Calculated properties

Formula	Symmetry	System	Method	Remark	Result	measured
Cu6SnPb	Pmm2	-	PET-MAD-S 1.6 (machine-learned potential)	-	bulk modulus 97 GPa	-
tetragonal Al2TiLa3O9	P4/mmm, #123	-	PBEsol	-	magnetic moment 0.0 μB per atom	-
D022 Ni3V	-	-	PW91	-	calculated band gap 0.0 eV	-
B2 AlNi	Pm-3m	+4.5% biaxial strain in the (111) plane	EAM (force field)	-	lowest optical phonon at the zone centre (negative if imaginary) 264.6 cm⁻¹	-
trigonal Ga2CS	P3m1, #156	-	rSCAN	-	formation energy -0.2 eV per atom	-
cubic RuPbO3	Pm-3m, #221	-	PBEsol	doubtful	magnetic moment 0.3 μB per atom	-
matlockite-type BaFCl	P4/nmm, #129	-	PBE	-	static dielectric constant 10	-
monoclinic Al2YN3	P2_1/m, #11	-	r2SCAN+SOC	-	volume 11 Å³ per atom	-
diamond cubic tin	-	+1.6% [001] uniaxial strain	GFN1-xTB (tight binding)	without LO-TO splitting	highest zone-center phonon 216 cm⁻¹	Sn (alpha (diamond cubic), Fd-3m): highest zone-centre phonon 196.7 cm⁻¹ (film, 300 K, Raman mapping)
Hf5SiN8	F-43m	-	PET-OMat-S (machine-learned potential)	-	volume 13 Å³ per atom	-
cubic BiPtDy	F-43m, #216	(001) plane strained biaxially by +1%	r2SCAN	doubtful: the cells may be in different spin or electronic states, so their differences needn't come from the stated change	density of states within about 0.2 eV of the Fermi level 1.762 states/eV per atom; mean Fermi velocity 0.903 10⁵ m/s; spin polarisation near the Fermi level -87.91 %; largest spin moment on one atom 4.763 μB	-
trigonal Ge2SbBiTe5	P3m1, #156	-	rev-vdW-DF2	-	hole mass (harmonic mean over directions) 0.060 m_e	-
WC-type niobium mononitride	-	-	rev-vdW-DF2	-	bulk modulus 320 GPa	NbN (hexagonal epsilon, P63/mmc): bulk modulus 373 GPa (ceramic, 300 K, ultrasonic measurements)
Sc2Ta2Al3	P6/mmm	-0.5% biaxial strain in the (0001) plane	PBEsol	-	strain normal to the (0001) plane 0.217 %	-
rhombohedral FeNi	R-3m, #166	-	PET-OMat-S (machine-learned potential)	-	volume 11 Å³ per atom	FeNi (P4/mmm): volume 11.49 Å³/atom (diffraction)
tetragonal CdPtS2	P4/mmm, #123	-	PBEsol	-	elastic constant C13 54.97 GPa; elastic constant C33 238.1 GPa; elastic constant C44 19.51 GPa; Poisson's ratio (Hill average) 0.353; longitudinal speed of sound in a polycrystal 4.429 km/s; transverse speed of sound in a polycrystal 2.108 km/s	-
cubic CrK3O3	I-43m, #217	-	PBE+U	-	largest spin moment on one atom 2.850 μB	-
monoclinic TaPb2LaO6	C2/m, #12	-	MACE-MPA-0 (machine-learned potential)	without LO-TO splitting	highest zone-center phonon 714 cm⁻¹	-
monoclinic Sc3InO6	Cm, #8	-	PBEsol	-	electron effective mass 0.59 electron masses	-
LuYNi4Si4	C2/m	-0.75% biaxial strain in the (001) plane	PBE	-	volume 15 Å³ per atom	-
RuCo	Pm-3m	-	vdW-DF-cx	-	formation energy 0.3 eV per atom	-
SrRuO3	P4/mbm	-	PBE	doubtful	spin polarisation near the Fermi level -33.43 %	-
monoclinic ZnCdMg2Se4	Pm, #6	-	PBE	-	volume 27 Å³ per atom	-
L12 Pb3Na	-	-	SCAN	-	volume 29 Å³ per atom	volume 28.93 Å³/atom (diffraction)